First-principles data

## monoclinic SnTi2Pb3O9 in Cm, monoclinic, -1.5% axial strain in the [001] direction
r2SCAN meta-GGA results
lattice constant a: 10.00 Å
lattice constant b: 5.653 Å
lattice constant c: 6.838 Å
density: 8.420 g/cm³
mean distance to the nearest neighbour: 2.033 Å
shortest distance from Sn to its first shell of neighbours: 2.003 Å

## tetragonal BiZrEr in P4/nmm, tetragonal
DFT (PBEsol) results
lattice constant a: 4.408 Å
lattice constant c: 8.150 Å
density: 9.803 g/cm³
mean distance to the nearest neighbour: 3.128 Å
shortest distance from Er to its first shell of neighbours: 3.160 Å
longest distance from Er to its first shell of neighbours: 3.500 Å

## triclinic C18H12CuS12 in P-1, triclinic
r2SCAN+D3(BJ) results
lattice constant a: 6.362 Å
lattice constant b: 7.266 Å
lattice constant c: 12.03 Å
density: 2.098 g/cm³
mean distance to the nearest neighbour: 1.372 Å
shortest distance from S to its first shell of neighbours: 1.708 Å

## SrLaRu2Ge2 in P4mm
r2SCAN meta-GGA results
lattice constant a: 4.358 Å
lattice constant c: 7.184 Å
density: 6.984 g/cm³
mean distance to the nearest neighbour: 2.706 Å
shortest distance from Ru to its first shell of neighbours: 2.500 Å
longest distance from Ru to its first shell of neighbours: 2.513 Å

## TaMoRuCo4Rh in Amm2, -1.5% uniaxial strain along [100]
r2SCAN meta-GGA results
lattice constant a: 4.115 Å
lattice constant b: 5.275 Å
lattice constant c: 9.070 Å
density: 12.09 g/cm³
mean distance to the nearest neighbour: 2.517 Å
shortest distance from Mo to its first shell of neighbours: 2.537 Å

## orthorhombic In2AgAuNi2 in Amm2, orthorhombic
r2SCAN meta-GGA results
lattice constant a: 4.372 Å
lattice constant b: 5.644 Å
lattice constant c: 8.865 Å
density: 9.896 g/cm³
mean distance to the nearest neighbour: 2.593 Å

## monoclinic PbRuLaSi in P21/m, monoclinic
r2SCAN meta-GGA results
lattice constant a: 4.557 Å
lattice constant b: 4.416 Å
lattice constant c: 9.104 Å
density: 8.789 g/cm³
mean distance to the nearest neighbour: 2.640 Å
β of the conventional cell: 101.4 °

## hexagonal GaEuGe in P63/mmc, hexagonal
DFT (PBEsol) results
lattice constant a: 4.211 Å
lattice constant c: 17.06 Å
density: 7.463 g/cm³
mean distance to the nearest neighbour: 2.684 Å
measured: a = 4.265 Å

## RbZnAuTe2 in Cmme, +2.4% biaxial strain in the (010) plane
HSE06 hybrid DFT results
lattice constant a: 6.754 Å
lattice constant b: 14.28 Å
lattice constant c: 7.338 Å
density: 5.660 g/cm³
mean distance to the nearest neighbour: 2.896 Å
shortest distance from Au to its first shell of neighbours: 2.599 Å

## Ba3Ti2O7 in Imm2
r2SCAN meta-GGA results
lattice constant a: 4.002 Å
lattice constant b: 21.30 Å
lattice constant c: 4.037 Å
density: 5.981 g/cm³
mean distance to the nearest neighbour: 2.150 Å

## hexagonal Co3SmB2 in P6/mmm, hexagonal, -3.6% axial strain in the [0001] direction
DFT (PBEsol) results
lattice constant a: 5.132 Å
lattice constant c: 2.787 Å
density: 9.111 g/cm³
mean distance to the nearest neighbour: 2.159 Å
shortest distance from Sm to its first shell of neighbours: 2.787 Å
longest distance from Sm to its first shell of neighbours: 2.963 Å
measured: unstrained Co3SmB2 (P6/mmm): a = 5.101 Å (298 K)

## WPdNi2Ge2 in P4mm
r2SCAN meta-GGA results
lattice constant a: 3.614 Å
lattice constant c: 6.228 Å
density: 11.29 g/cm³
mean distance to the nearest neighbour: 2.421 Å

## C13H10N4S5 in C2
r2SCAN+D3(BJ) results
remark: doubtful: two programs disagree under rVV10
lattice constant a: 21.23 Å

## triclinic Pb5SnO8 in P-1, triclinic
r2SCAN+rVV10 results
lattice constant a: 5.182 Å
lattice constant b: 5.803 Å
lattice constant c: 8.316 Å
density: 8.599 g/cm³
mean distance to the nearest neighbour: 2.132 Å

## rhombohedral Sn4AuPt2 in R-3m, rhombohedral, ε_biax = +2% in the (0001) plane
r2SCAN meta-GGA results
lattice constant a: 4.489 Å
lattice constant c: 27.33 Å
density: 11.09 g/cm³
mean distance to the nearest neighbour: 2.779 Å
shortest distance from Sn to its first shell of neighbours: 2.732 Å
longest distance from Sn to its first shell of neighbours: 2.979 Å

## monoclinic ZnSnPb2S4 in Pm, monoclinic
HSE06 hybrid DFT results
lattice constant a: 7.023 Å
lattice constant b: 3.841 Å
lattice constant c: 8.976 Å
density: 5.246 g/cm³
mean distance to the nearest neighbour: 2.502 Å
β of the conventional cell: 108.2 °